Calculated properties

## Be2GeSi7O18 in P1
HSEsol results
calculated Eg: 7.04 eV

## K2BiSbTe4 in R-3m
HSE06 with spin-orbit coupling results
calculated Eg: 0.72 eV

## Sr2PtGeO6 in Fm-3m
r2SCAN results
calculated Eg: 0.00 eV

## ScTi4N4 in P2/c
r2SCAN results
calculated Eg: 0.00 eV

## Cs3Li2GeAsP2 in P-1
HSE06 results
calculated Eg: 1.74 eV

## Sr2Ti2As2OF2 in I4/mmm
r2SCAN results
calculated Eg: 0.25 eV

## C-type AlP3O9
r2SCAN results
calculated Eg: 6.76 eV

## alpha-PbO in P4/nmm
HSE06 results
calculated Eg: 1.90 eV
observed: band gap 1.9 eV (tetragonal, indirect)

## HfZr3Sn4O12 in P1
G0W0 with spin-orbit coupling results
calculated Eg: 3.47 eV

## CsBa2Ta3O10 in P4/mmm
r2SCAN results
calculated Eg: 2.48 eV

## Zn4PSeSCl in I-4
HSE06 results
calculated Eg: 2.67 eV

## Ba2Ti3O8 in Cmmm
HSE06 results
calculated Eg: 2.93 eV

## Mg20Ti7O26 in R3m
HSE06 results
calculated Eg: 1.26 eV

## Nb3V8S21 in P-3
HSE06 results
calculated Eg: 0.38 eV

## Sc2Ge2Te5 in P-3m1
G0W0 with spin-orbit coupling results
calculated Eg: 0.87 eV

## Cs3SnPo3 in C2/m
r2SCAN+rVV10 results
calculated Eg: 1.02 eV

## cubic antiperovskite Ca3SiO
r2SCAN results
calculated Eg: 0.18 eV
observed: Ca3SiO (Pnma): band gap 0.87 eV (powder, diffuse reflectance)

## SnSiO3 in R-3
evGW0 results
calculated Eg: 4.31 eV

## FeCoSi2 in P21
revTPSS results
calculated Eg: 0.00 eV

## Na3Ga(PO4)2 in P-1
HSE06 results
calculated Eg: 6.22 eV

## Al2CO in Pna21
HSE06 results
calculated Eg: 3.93 eV

## La4O4Te in I4/mmm
HSE06 results
calculated Eg: 0.00 eV

## K4(PO4)(OH) in P213
HSE06 results
calculated Eg: 5.08 eV

## Mg11InSe8S4 in P1, no spin
HSEsol results
calculated Eg: 1.24 eV